{"compound": "CaI2Li2Te", "space_group": "R3m, No. 160", "method": "HSE06", "calculated minimum direct band gap [eV]": 4.55}
{"compound": "NaAlTe2", "space_group": "I-42d", "method": "r2SCAN+rVV10", "theoretical density [g cm⁻³]": 3.84, "crystal binding energy relative to isolated atoms [eV/atom]": 3.27}
{"compound": "AgNa2", "space_group": "I4/mcm, No. 140", "method": "r²SCAN", "minimum optical phonon frequency at q = 0 [1/cm]": 71, "frequency of the highest optical mode at q = 0 neglecting LO–TO splitting [1/cm]": 158}
{"compound": "Pa5Si3", "space_group": "P63/mcm, No. 193", "method": "r2SCAN, from the Fermi surface", "average plasma frequency ω_p [eV]": 2.35}
{"compound": "Hg2Mo2O7", "space_group": "P-1", "method": "r²SCAN", "calculated Kane energy at the minimum direct band gap [eV]": 0.00}
{"compound": "BaRa4", "space_group": "I4/m, No. 87", "method": "r²SCAN", "theoretical density [g cm⁻³]": 4.88, "crystal binding energy relative to isolated atoms [eV/atom]": 1.58}
{"compound": "CuSe", "space_group": "P63mc, No. 186", "method": "r²SCAN", "theoretical density [g cm⁻³]": 5.89, "crystal binding energy relative to isolated atoms [eV/atom]": 3.38, "density of states at the Fermi energy [per eV per atom]": 0.73, "expt.": "CuSe (P63/mmc): cohesive energy 603 kJ/mol (heats of formation); CuSe (klockmannite (α), P63/mmc): density 5.99 g/cm³"}
{"compound": "SbPoI", "space_group": "P3m1", "method": "HSE06+D3", "net magnetization [μB/atom]": 0.0}
{"compound": "Br6Ra2Sr", "space_group": "Immm, No. 71", "method": "DD-r2SCANH with spin-orbit coupling", "calculated energy band gap [eV]": 6.8}
{"compound": "As2BeSi", "space_group": "P-4m2, No. 115", "method": "HSE06", "calculated minimum direct band gap [eV]": 1.60}
{"compound": "SnZr3", "space_group": "Pm-3m, No. 221", "method": "PBEsol", "theoretical density [g cm⁻³]": 7.58, "density of states at the Fermi energy [per eV per atom]": 1.22}
{"compound": "KPt2Se3", "space_group": "R-3m", "method": "HSE06", "calculated minimum direct band gap [eV]": 1.57}
{"compound": "KBa4Zn2Al3Sb", "space_group": "P-6m2", "method": "r²SCAN", "net magnetization [μB/atom]": 0.0}
{"compound": "Tl2Ge2Te3", "space_group": "C2", "method": "HSE06", "calculated minimum direct band gap [eV]": 0.91}
{"compound": "ordered Hf0.5Zr0.5H", "space_group": "Pmmm, No. 47", "method": "r²SCAN", "theoretical density [g cm⁻³]": 8.85, "formation energy with respect to competing phases [meV/atom]": 8, "crystal binding energy relative to isolated atoms [eV/atom]": 4.65, "density of states at the Fermi energy [per eV per atom]": 0.38}
{"compound": "NaS", "space_group": "P-6m2, No. 187", "system": "temperature: 300", "method": "Boltzmann equation in PET-MAD (on a structure that the potential relaxed and DFT didn't)", "average lattice thermal conductivity at 300 K from the Boltzmann transport equation with a machine-learned potential [W/(m·K)]": 1.60, "lattice thermal conductivity (LTC) along the highest-LTC direction, MLFF-based BTE, 300 K [W/(m·K)]": 2.00, "Boltzmann-transport lattice thermal conductivity κ_l along the poorest-conducting direction at 300 K from a machine-learned force field [W/(m·K)]": 1.00, "lattice thermal conductivity anisotropy ratio κ_max/κ_min at 300 K (BTE, machine-learned potential)": 2.00, "average lattice thermal conductivity without isotope scattering at 300 K from the Boltzmann transport equation with a machine-learned interatomic potential [W/(m·K)]": 1.70, "MLIP-predicted mean relative line width of the phonon modes at 300 K from the Peierls-Boltzmann equation [%]": 4.6}
{"compound": "Be3Ru", "space_group": "P63/mmc, No. 194", "method": "r²SCAN", "ΔH_f [eV/atom]": -0.3}
{"compound": "Br3CsSn", "space_group": "R-3c, No. 167", "method": "r2SCAN+rVV10", "electron effective mass for density of states calculations [m0]": 0.49, "smallest principal value of the conduction-band effective mass tensor [m0]": 0.33, "heaviest principal electron mass [m0]": 0.33, "energy separation to the next conduction band at the CBM [eV]": 0.05, "valence-band DOS effective mass [m0]": 0.08, "minimum eigenvalue of the hole effective-mass tensor [m0]": 0.08}
{"compound": "CaZn2Si2", "space_group": "I4/mmm", "method": "r²SCAN", "V/N [Å3/atom]": 18}
{"compound": "CuZr2", "space_group": "I4/mmm, No. 139", "method": "r2SCAN+rVV10", "net magnetization [μB/atom]": 0.0}
{"compound": "Pb(OH)2", "space_group": "C2/c", "method": "DD-r2SCANH with spin-orbit coupling", "calculated energy band gap [eV]": 4.6}
{"compound": "Be4K3O18P5", "space_group": "P21212, No. 18", "method": "HSE06, on the structure from r2SCAN+rVV10", "electronic contribution to the relative permittivity at the HSE06 level": 2.20}
{"compound": "RuV2", "space_group": "P-3m1, No. 164", "method": "r²SCAN", "net magnetization [μB/atom]": 0.0}
{"compound": "velikite (Cu2HgS4Sn)", "method": "HSE06", "calculated energy band gap [eV]": 0.8, "expt.": "band gap 0.9 eV (powder, diffuse reflectance)"}
{"compound": "BaSe2", "space_group": "C2/c, No. 15", "method": "r2SCAN+rVV10", "electron effective mass for density of states calculations [m0]": 0.81, "smallest principal value of the conduction-band effective mass tensor [m0]": 0.13, "heaviest principal electron mass [m0]": 5.39, "energy separation to the next conduction band at the CBM [eV]": 0.29, "valence-band DOS effective mass [m0]": 3.90, "minimum eigenvalue of the hole effective-mass tensor [m0]": 0.81}
{"compound": "KTe2Y", "space_group": "R-3m, No. 166", "method": "HSE06", "V/N [Å3/atom]": 36}
{"compound": "WO3", "space_group": "P31m", "method": "r2SCAN+U", "ΔH_f [eV/atom]": -2.2, "expt.": "WO3 (P21/c): formation enthalpy -195.7 kcal/mol (298 K)"}
{"compound": "MgNaSb", "space_group": "Pnma, No. 62", "method": "r2SCAN+rVV10", "effective hole mass m_h* along the direction of largest mass [m0]": 2.23, "energy separation to the next band at the valence band maximum [eV]": 0.19, "minimum energy separation to the next conduction band for states near the CBM [eV]": 0.00, "minimum VB1–VB2 splitting over states near the VBM [eV]": 0.02, "heavier-carrier mean m* [m0]": 0.59}
{"compound": "N2S3Sn2Th2", "space_group": "R-3m, No. 166", "method": "a calculation of effective masses (r2SCAN on HSE06's structure, without spin-orbit coupling)", "direction-averaged hole mass [m0]": 0.38, "electron effective mass for density of states calculations [m0]": 2.05, "smallest principal value of the conduction-band effective mass tensor [m0]": 0.68, "heaviest principal electron mass [m0]": 2.08, "energy separation to the next conduction band at the CBM [eV]": 0.69, "valence-band density-of-states effective mass in r2SCAN [m0]": 0.36}
{"compound": "LuIn3", "space_group": "Pm-3m", "method": "r²SCAN", "net magnetization [μB/atom]": 0.0}
{"compound": "Ba3Au2F4", "space_group": "I4/mmm", "method": "HSE06", "calculated energy band gap [eV]": 1.8}
{"compound": "Mg2O4Sn", "space_group": "Cmmm, No. 65", "method": "HSE06", "V/N [Å3/atom]": 12}